Computed values

Crystal; Symmetry; System; lab value; Theory; Remark; Result
rhombohedral Na₂NbSbO₆; R3̄, rhombohedral; ordered, space group R3̄, 0% unlike pairs; -; HSE06@PBE; -; calculated electronic band gap 4.5 eV
cubic Cu₂TiO₄; Fd3̄m, cubic; under an applied pressure of 10 GPa; -; GGA-PBEsol; -; volume per atom 10 Å^3/atom
tetragonal sodium peroxide; P4₂/mmc, tetragonal; -; NaO (P-62m): highest zone-centre phonon = 794 cm⁻¹ (powder, Raman); GGA-PBEsol; "doubtful: the k-mesh, or the interpolation on it, may be too coarse; without LO-TO splitting"; highest phonon wavenumber at q = 0 (without LO–TO splitting) 401 cm⁻¹
monoclinic CuInW₂O₈; C2/c, monoclinic; +1.2% biaxial strain parallel to (100); unstrained CuInW2O8 (C2/c): volume = 11.68 Å³/atom (diffraction); PET-OMAD-S (machine-learned potential); -; volume per atom 12 Å^3/atom
hexagonal CoRh; P6̄m2, hexagonal; -; -; GGA-PBE; doubtful; "DOS within ~0.2 eV of E_F 1.033 states/eV per atom; free-carrier plasma energy averaged over all directions 6.252 eV; intraband plasma energy for polarisation parallel to the c axis 5.426 eV; ρ_0λ along c 6.359 10⁻¹⁶ Ω m²"
rhombohedral Mg₂TiGeO₆; R3, rhombohedral; -; -; PBE+U; -; harmonic mean of the directional hole effective masses 1.540 m_e
tetragonal PbHfO₂S; P4/mmm, tetragonal; under an applied pressure of 15 GPa; -; GLLB-SC; -; calculated lowest direct band-gap energy E_dir 2.357 eV
trigonal Sn₂Si₄C₅Ge; P3m1, trigonal; +1.2% biaxial strain parallel to (101̄0); -; GGA-PBEsol; -; volume per atom 14 Å^3/atom
monoclinic Nb₂CoInS₂; Pm, monoclinic; -; -; PET-OMat-S (machine-learned potential); -; "G_VRH 55.46 GPa; VRH Young's modulus 146.2 GPa"
Zr3TiO8; I-42m; -; -; GGA-PBE; -; harmonic mean of the directional hole effective masses 1.665 m_e
orthorhombic ordered InP₀.₃₇₅As₀.₆₂₅; Amm2, orthorhombic; ordered, space group Amm2, 42% unlike pairs; -; LAK; -; calculated electronic band gap 0.9 eV
trigonal Sn₃CGe₂; P3m1, trigonal; -; -; LDA; -; enthalpy of formation 0.5 eV atom⁻¹
trigonal Ga₃AsSb₂; P3m1, trigonal; -; -; HSE06; -; calculated electronic band gap 0.0 eV
hexagonal Cu₂OSe; P6̄m2, hexagonal; -; -; PBE+U; -; "DOS within ~0.2 eV of E_F 0.693 states/eV per atom; mean Fermi speed 2.850 10⁵ m/s"
orthorhombic TiW₂NbSi₄; Pmm2, orthorhombic; -; -; rev-vdW-DF2; without LO-TO splitting; highest phonon wavenumber at q = 0 (without LO–TO splitting) 417 cm⁻¹
MgZnSe2; P3m1; -; -; r²SCAN; doubtful: it includes the strain energy of another functional's geometry; enthalpy of formation -1.1 eV atom⁻¹